DFT results

crystal	symmetry	system	theory	result	expt.
orthorhombic Si2GeSn	#25	+4.5% biaxial strain in the (001) plane	r2SCAN	energy relative to the unstrained structure 36.18 meV atom⁻¹; mean biaxial stress (tension positive) 5.097 GPa	-
B2 scandium monoantimonide	-	-	WC	E_f -0.67 eV/atom	ScSb (Fm-3m): formation enthalpy = -224 kJ/mol (298 K, direct synthesis calorimetry)